Formula; Symmetry; System; Theory; Remark; Result; experimental value
CaSc2HfO6; #187; -; HSE; -; "calculated lowest direct band-gap energy E_dir 1.089 eV; median optical transition energy 8.888 eV"; -
C14H12O8S4; P-1; at 1.5 GPa; DD-r2SCANH; -; calculated lowest direct band-gap energy E_dir 2.405 eV; -
zinc blende MgTe; -; -0.5% biaxial strain in the (110) plane; GGA-PBEsol; -; calculated lowest direct band-gap energy E_dir 2.340 eV; unstrained MgTe (F-43m): band gap 3.6 eV
La2ScAlO6; #12; -; HSE; -; "calculated lowest direct band-gap energy E_dir 5.570 eV; hole effective mass (harmonic mean over directions) 1.399 m_e"; -
LN-type ZnSnO3; -; -; HSE; -; calculated lowest direct band-gap energy E_dir 3.030 eV; band gap 3.4 eV
C10H12N2O8S2; #2; -1% biaxial strain in the (001) plane; HSE06+D3; -; calculated lowest direct band-gap energy E_dir 5.191 eV; -
wurtzite CdS; P63mc; -; r²SCAN; -; calculated lowest direct band-gap energy E_dir 1.619 eV; band gap 2.4 eV (bulk)
C16H12N2O8PtS4; #2; at 4 GPa; HISS+SOC; -; calculated lowest direct band-gap energy E_dir 2.372 eV; -
CsLiSe; #63; -; HSE; -; "calculated lowest direct band-gap energy E_dir 2.785 eV; hole effective mass (harmonic mean over directions) 1.332 m_e"; -
Cd6S2SeTe3; #156; -; SOGGA11-X; -; calculated lowest direct band-gap energy E_dir 2.511 eV; -
Sr2PdH4; #139; -; DSH; -; calculated lowest direct band-gap energy E_dir 2.282 eV; -
Pb5S2SeTe2; #107; +2.4% biaxial strain in the (110) plane, other dimensions held; BLYP; -; calculated lowest direct band-gap energy E_dir 0.772 eV; -
B2F3I3; #174; at 1 GPa; GW (G0W0 from PBEsol); -; calculated lowest direct band-gap energy E_dir 4.621 eV; -
FrRb2VTe4; #121; on the lattice of FrRb2TaTe4; SOGGA11; -; calculated lowest direct band-gap energy E_dir 0.982 eV; -
Sc2In2As3F3; #5; on the lattice of Sc2In2P3F3; r²SCAN; -; calculated lowest direct band-gap energy E_dir 0.466 eV; -
Na3TaSe4; #121; -; HSEsol; -; calculated lowest direct band-gap energy E_dir 3.396 eV; -
hexagonal WO3; #191; +2.25% shear strain between [1-100] and [0001]; evGW0@PBEsol; -; calculated lowest direct band-gap energy E_dir 2.352 eV; unstrained WO3 (P21/c): smallest direct gap 3.5 eV (direct optical gap, photoelectrochemical)
Sr2AsCl; R-3m; -; HSE; -; "calculated lowest direct band-gap energy E_dir 2.050 eV; hole effective mass (harmonic mean over directions) 0.669 m_e; arithmetic mean of the Voigt and Reuss shear moduli 17.24 GPa; polycrystalline Young's modulus (Hill) 43.25 GPa; elastic stiffness c11 62.82 GPa; elastic stiffness c12 20.01 GPa"; -
CsKNaP; #164; -; r2SCAN0; -; calculated lowest direct band-gap energy E_dir 1.891 eV; -
CaGa2SSe3; #1; -; PBE0; -; calculated lowest direct band-gap energy E_dir 4.160 eV; -
PbLa2Nb2O9; I4/mmm; -; vdW-DF-C09; -; calculated lowest direct band-gap energy E_dir 1.912 eV; -
Ag3TlGa2Te6; #82; -; r2SCAN+SOC; doubtful: the gap is so narrow that the bands may be crossed or inverted; calculated lowest direct band-gap energy E_dir 0.129 eV; -
Pb2AlTaO6; #225; -; HSE; -; "calculated lowest direct band-gap energy E_dir 3.779 eV; hole effective mass (harmonic mean over directions) 0.435 m_e; median optical transition energy 7.760 eV"; -
Ca3PbH2; #63; -; HISS; -; "calculated lowest direct band-gap energy E_dir 0.675 eV; arithmetic mean of the Voigt and Reuss shear moduli 27.43 GPa; polycrystalline Young's modulus (Hill) 65.74 GPa; Poisson's ratio (Voigt–Reuss–Hill average) 0.198; aggregate compressional wave velocity VP 4.235 km/s; polycrystalline shear wave velocity 2.598 km/s"; -
Rb2InGaAs2O; #8; -; r2SCAN-L; -; calculated lowest direct band-gap energy E_dir 1.174 eV; -
ZrS2O6; P-3m1; -; optB88-vdW; -; calculated lowest direct band-gap energy E_dir 3.745 eV; -
C5H5BrNO4Re; #2; at 3 GPa; rVV10; -; calculated lowest direct band-gap energy E_dir 2.877 eV; -
Pb3ZrTi2O9; #123; at 6 GPa; HSE; -; calculated lowest direct band-gap energy E_dir 2.735 eV; -
C3H12GaN; #160; -; rev-vdW-DF2; -; calculated lowest direct band-gap energy E_dir 5.595 eV; -
bismuthinite (Bi2S3); #62; +3% biaxial strain in the (100) plane; CAM-B3LYP; -; calculated lowest direct band-gap energy E_dir 4.635 eV; Bi2S3 (Pnma): smallest direct gap 1.7 eV (electrodeposited film)
Cs2InBr4Cl; #107; -; CAM-B3LYP; -; calculated lowest direct band-gap energy E_dir 6.532 eV; -
B7N3P3As; #44; -; HSE; -; calculated lowest direct band-gap energy E_dir 1.127 eV; -